Simulation summary

As measured, unstrained BeTe (zinc blende, F-43m) has a smallest direct gap of 4.1 eV (300 K, optical reflection). DFT (r2SCAN) predicts that B3 beryllium telluride (-0.75% uniaxial strain along [110]) has a calculated minimum direct band gap of 3.942 eV.
r2SCAN+rVV10 predicts that Al$_6$RhNi$_3$Nb$_2$ (space group I4mm) has an average DOS within approximately ±0.4 eV of the Fermi level of 0.453 states/eV per atom.
hybrid DFT (HSE06) gives Ag$_2$MgSiS$_4$ (space group I$\bar{4}$) an elastic stiffness c13 of 51.34 GPa, an elastic stiffness c33 of 74.29 GPa, an elastic stiffness c44 of 23.71 GPa, a Poisson's ratio (Voigt–Reuss–Hill average) of 0.358, a longitudinal acoustic velocity (polycrystalline average) of 4.726 km/s and an aggregate shear-wave velocity V$_S$ of 2.224 km/s.
DFT (r2SCAN) gives GaFeGe (space group F$\bar{4}$3m) a density ρ of 7.460 g/cm3, a mean nearest-neighbor separation of 2.429 angstrom, a unit-cell parameter a of 5.609 angstrom and an average Fe-site bond length (8 nearest neighbors) of 2.429 angstrom.
SevenNet-0 (machine-learned potential) predicts that ordered In$_{0.25}$Ga$_{0.75}$Sb$_{0.5}$As$_{0.5}$ (space group Amm2) has a θ$_D$ from the mean sound velocity of 200.7 K.
BEEF-vdW gives laitakarite (Bi$_4$Se$_2$S) (at 4.5 GPa) a volume per atom of 28.6 A^3/atom.
PET-MAD-S 1.6+D3(BJ) (machine-learned potential) predicts that ordered Ba$_{0.5}$Ca$_{0.5}$S (space group P6$_3$/mmc) has a lattice thermal conductivity at 300 K, averaged over x, y and z of 4.802 W m-1 K-1, a lattice contribution to the thermal conductivity normal to the c axis at 300 K of 4.947 W m-1 K-1, a phonon thermal conductivity along the c-axis at 300 K of 4.513 W m-1 K-1 and an orientation-averaged phonon thermal conductivity at 300 K for isotopically pure material of 4.859 W m-1 K-1.
PET-OMat-S (machine-learned potential) predicts that Bi$_2$AuAgCaBa (space group C2/m) has a K$_0$ of 38 GPa.
hybrid DFT (HSE06) gives Hf3InN4 (space group Pm-3m) a formation energy from the elements of -1.13 eV atom⁻¹.
r2SCAN+rVV10 gives SnPtSeS$_2$ (space group C2/m) (-0.75% biaxial strain in the (010) plane) a strain energy of 0.393 meV per atom and an average in-plane stress (tensile positive) of -0.348 GPa.
DFT (r2SCAN) predicts that AuNi$_2$Y$_3$ (space group P4/mmm) (on the lattice of Y3Ni2Cu) (remark: without LO-TO splitting) has a highest-frequency Γ mode without LO–TO splitting of 191 cm^-1.
HSE06+D3 predicts that GaAgP$_2$Se$_5$S (space group P1) has a unit-cell parameter a of 6.287 angstrom, a b of 6.306 angstrom, a cell length c of 7.133 angstrom, a density ρ of 4.691 g/cm3 and a mean nearest-neighbor separation of 2.253 angstrom.
DFT (r2SCAN) gives NiPd$_2$Ta (space group P4/mmm) a volume per atom of 14.3 A^3/atom.
MS1 gives HfZr3C2N2 (space group Pmmm) (remark: doubtful: it includes the strain energy of another functional's geometry) a formation energy from the elements of -1.41 eV atom⁻¹.
Experiment gives BiOI (P4/nmm) a volume of 24.16 Å³/atom (diffraction). rev-vdW-DF2 gives tetragonal bismuth oxyiodide (space group P4/nmm) a volume per atom of 24.7 A^3/atom.
DFT (PBEsol) predicts that ordered Mg$_{0.25}$Zn$_{0.75}$Se (space group R3m) (on the lattice of CdZn3Se4) has a lowest optical-branch frequency at the BZ center (negative for an imaginary mode) of 38.69 cm^-1.
vdW-DF-cx predicts that Mg$_3$BN$_3$ (magnesium boron nitride) (space group P4/mmm) has a calculated minimum direct band gap of 0.392 eV.
OFR2 predicts that GaAgZr (space group I4mm) has an average DOS within approximately ±0.2 eV of the Fermi level of 0.400 states/eV per atom and a mean magnitude of the group velocity on the Fermi surface of 5.232 10⁵ m/s.
EAM (force field) predicts that FeMoAl (space group P-3m1) (remark: not the ground state; doubtful: it relaxed to a cell whose proportions differ from the given one's by over 8%) has a Voigt–Reuss–Hill shear modulus of 45.17 GPa, an aggregate Young's modulus Y (VRH) of 120.5 GPa, an elastic stiffness c11 of 192.2 GPa, an elastic stiffness c12 of 89.45 GPa, an elastic stiffness c13 of 75.91 GPa and an elastic stiffness c33 of 223.1 GPa.
DFT (r2SCAN) gives Y2ScInN4 (space group Cmmm) a unit-cell parameter a of 6.701 angstrom, a b of 9.528 angstrom, a cell length c of 3.373 angstrom, a density ρ of 6.071 g/cm3, a mean nearest-neighbor separation of 2.336 angstrom and a shortest Y–neighbor distance in the first coordination shell of 2.379 angstrom.
PET-OMat-S (machine-learned potential) predicts that PtIrNiV (space group Pmmm) (remark: without LO-TO splitting) has a highest-frequency Γ mode without LO–TO splitting of 229 cm^-1.
CAM-B3LYP predicts that Ca2HgZn3O6 (space group P3m1) has a calculated minimum direct band gap of 4.242 eV.
hybrid DFT (HSE06) gives ordered Cd$_{0.5}$Hg$_{0.5}$Se$_{0.25}$S$_{0.5}$Te$_{0.25}$ (space group Pm) a calculated minimum direct band gap of 0.318 eV.
DFT (r2SCAN) predicts that Sc4InAl (space group P-6m2) (+4.5% shear strain between [0001] and [1-100]) has a lowest optical-branch frequency at the BZ center (negative for an imaginary mode) of 80.21 cm^-1.